Simulation summary

In the lab, Na2S4SnZn (tetragonal, I-4) shows a band gap of 3.1 eV.
Q: What does hybrid DFT (HSE06) give for Na2S4SnZn (space group #121)?
A: The calculated band gap Eg is 2.57 eV.

Q: What does HISS give for Br2CaClSbSr2 (space group #123)?
A: The calculated band gap Eg is 2.54 eV.

In the lab, Mg0.25Zn0.75O (alloy, wurtzite, P63mc) shows a band gap of 3.8 eV (film, 300 K, optical absorption).
Q: What does DD-r²SCANH give for ordered Mg0.25Zn0.75O (space group #215) (pressurized to 4 GPa)?
A: The calculated band gap Eg is 3.97 eV.

Task: estimate the HSE06+D3 result for F3H2P (space group #63) (pressurized to 1 GPa).
Answer: calculated band gap Eg 8.47 eV